Simulation summary

| crystal | symmetry | system | experimental value | method | remark | result |
|---|---|---|---|---|---|---|
| orthorhombic tridymite (SiO<sub>2</sub>) | C222<sub>1</sub>, orthorhombic | biaxially strained by -2% in the (001) plane | - | DFT-PBEsol | doubtful | harmonic average of the effective mass of holes over crystal directions 2.401 m0 |
| SiSn | P6<sub>3</sub>mc, hexagonal | - | - | HSEsol | - | computed band gap 0.6 eV |
| RbNiF<sub>3</sub> | Pm-3m, cubic | - | RbNiF3 (P63/mmc): volume 14.09 Å³/atom (diffraction) | CHGNet 0.3.0 (machine-learned potential) | - | cell volume per atom 14 Å³/atom |
| BaSrTi2O6 | P4/mmm | - | - | DFT-PBE | - | cell volume per atom 13 Å³/atom |
| La<sub>4</sub>MgOS<sub>6</sub> | P6<sub>3</sub>mc, hexagonal | ε_[0001] = +1%, uniaxial | - | DFT-PBE | - | average lateral strain -0.249 % |
| W<sub>2</sub>Se<sub>3</sub>Te | P-6m2, hexagonal | P3m1-ordered, unlike-pair fraction 15% | - | DFT (LDA) | doubtful: it includes the strain energy of another functional's geometry | ΔE relative to the P3m1 ordered structure (6% unlike pairs) 0.949 meV atom⁻¹ |
| VTaSe<sub>4</sub> | P-6m2, hexagonal | - | - | PBE+D3(BJ) | - | lattice constant a 3.367 Å; unit-cell edge length c 12.46 Å; crystallographic density D<sub>x</sub> 7.436 g/cc; ⟨d<sub>NN</sub>⟩ 2.542 Å; min. V–1NN distance 2.500 Å; first-shell V bond distance (max.) 2.500 Å |
| HfSiO4 | Fmmm | -1.6% uniaxial strain along [010] | - | MACE-MPA-0 (machine-learned potential) | - | strain energy E<sub>s</sub> 0.960 meV atom⁻¹; uniaxial normal stress (compression negative) -0.784 GPa |
| zinc-blende InAs | F-43m | +2% biaxial strain in the (110) plane | - | SevenNet-l3i5 (machine-learned potential) | - | strain energy E<sub>s</sub> 6.390 meV atom⁻¹; ⟨σ<sub>∥</sub>⟩ (tension positive) 1.720 GPa |
| ScAl<sub>3</sub>C<sub>3</sub> | P-6m2, hexagonal | - | ScAl3C3 (P63/mmc): volume 11.68 Å³/atom (diffraction) | DFT-r2SCAN | - | cell volume per atom 13 Å³/atom |
| InGaAl2N4 | P3m1 | - | - | DFT-PBE | - | heat of formation -0.7 eV/atom |
| rhombohedral BN | - | - | BN (hexagonal (layered), P63/mmc): smallest direct gap 6.42 eV (film, 300 K, photocurrent excitation spectroscopy) | DFT-PBEsol | - | computed lowest direct band-gap energy E<sub>dir</sub> 4.609 eV |
| Cu<sub>7</sub>In<sub>3</sub> | C2, monoclinic | - | - | PW91 | - | density of states within about 0.2 eV of the Fermi energy 0.264 states/eV per atom |
| zinc-blende InP | F-43m | -0.75% uniaxial strain along [110] | unstrained InP (F-43m): density 4.787 g/cm³ (300 K) | DFT-r2SCAN | - | crystallographic density D<sub>x</sub> 4.720 g/cc; ⟨d<sub>NN</sub>⟩ 2.552 Å; min. P–1NN distance 2.552 Å; first-shell P bond distance (max.) 2.556 Å; average lateral strain 0.198 % |
| LaBiAl<sub>2</sub>O<sub>6</sub> | P4/nbm, tetragonal | - | - | SevenNet-l3i5+D3(BJ) (machine-learned potential) | - | highest zone-center phonon frequency of the computed cell 749.9 cm-1; configurational energy (I-42m ordering taken as zero) -2.039 meV atom⁻¹ |
| Mg<sub>6</sub>SnSb | Amm2, orthorhombic | - | - | DFT-PBEsol | - | computed band gap 0.0 eV |
| Fe<sub>3</sub>Ni<sub>3</sub>Si<sub>2</sub> | Pmmm, orthorhombic | biaxially strained by +1% in the (100) plane | - | MACE-MPA-0 (machine-learned potential) | - | strain energy E<sub>s</sub> 0.757 meV atom⁻¹; ⟨σ<sub>∥</sub>⟩ (tension positive) 1.062 GPa |
| epsilon-Cu<sub>3</sub>Sn | Pmmn, orthorhombic | ε_[001] = -2%, uniaxial | - | PBE+D3(BJ) | - | density of states within about 0.2 eV of the Fermi energy 0.260 states/eV per atom |
| Ca<sub>6</sub>SiGeO<sub>2</sub> | Imm2, orthorhombic | ε_[100] = +2.4%, uniaxial | - | DFT-PBE | - | lattice constant a 6.847 Å; lattice parameter b 9.425 Å; unit-cell edge length c 6.689 Å; crystallographic density D<sub>x</sub> 2.871 g/cc; ⟨d<sub>NN</sub>⟩ 2.525 Å; min. Ge–1NN distance 3.075 Å |
| Cu3Ti4O12 | Im-3 | - | - | DFT-r2SCAN | - | crystallographic density D<sub>x</sub> 4.853 g/cc; ⟨d<sub>NN</sub>⟩ 1.891 Å; lattice constant a 7.324 Å; average Ti-site bond length (6 nearest neighbors) 1.967 Å |
| YGa<sub>2</sub>N<sub>3</sub> | P-3m1, trigonal | in the YSc<sub>2</sub>N<sub>3</sub> lattice | - | DFT (LDA) | - | minimum optical phonon frequency ω<sub>min</sub> at the Γ point (imaginary modes negative) -245.9 cm-1 |
| GeIn<sub>2</sub>S<sub>2</sub>Te<sub>2</sub> | I-4m2, tetragonal | - | - | DFT-r2SCAN | - | crystallographic density D<sub>x</sub> 5.538 g/cc; ⟨d<sub>NN</sub>⟩ 2.769 Å; lattice constant a 5.672 Å; unit-cell edge length c 11.59 Å; average In-site bond length (6 nearest neighbors) 2.820 Å |
| CdSnSSe | Pmm2, orthorhombic | - | - | PET-OMAD-S (machine-learned potential) | - | bulk modulus B<sub>0</sub> 52 GPa |
| RhAl<sub>5</sub> | Amm2, orthorhombic | ε_[010] = +3%, uniaxial | - | PW91 | - | density of states within about 0.2 eV of the Fermi energy 0.394 states/eV per atom |
| MoSTe | - | 2D slab, biaxial strain ε<sub>∥</sub> = -1% | - | DFT-PBE | - | ⟨d<sub>NN</sub>⟩ 2.525 Å; thickness d from the bottommost to the topmost atom 3.403 Å; min. Mo–1NN distance 2.429 Å; first-shell Mo bond distance (max.) 2.718 Å |
| WZr<sub>7</sub>N<sub>8</sub> | P-3m1, trigonal | - | - | PET-OMat-S (machine-learned potential) | - | minimum optical phonon frequency ω<sub>min</sub> at the Γ point (imaginary modes negative) 81.59 cm-1 |
| K<sub>3</sub>Re<sub>2</sub>OBr<sub>10</sub> | I4/mmm, tetragonal | ε_[001] = -1%, uniaxial | - | DFT-PBEsol | - | largest local magnetic moment (spin contribution) 1.101 Bohr magnetons; strain energy E<sub>s</sub> 0.096 meV atom⁻¹; uniaxial normal stress (compression negative) -0.144 GPa |
| Hf<sub>3</sub>Zr<sub>2</sub>C<sub>5</sub> | R-3m, rhombohedral | ε_[0001] = -1%, uniaxial | - | PET-OMat-S (machine-learned potential) | - | cell volume per atom 13 Å³/atom |
| CaPdF6 | R-3 | - | - | DFT-PBE | - | static ε<sub>r</sub> 5 |
| Zr<sub>4</sub>CN<sub>3</sub> | Cmmm, orthorhombic | biaxially strained by -0.75% in the (001) plane | - | DFT-PBEsol | - | density of states within about 0.2 eV of the Fermi energy 0.287 states/eV per atom |
| Ti<sub>4</sub>HfCN<sub>4</sub> | R3m, rhombohedral | - | - | PET-OMat-S (machine-learned potential) | - | heat of formation -1.6 eV/atom |
| Ca2Mg4AsBi3 | Cm | +2.4% uniaxial strain along [001], other dimensions held | - | HSE06@PBE | - | computed band gap 0.9 eV |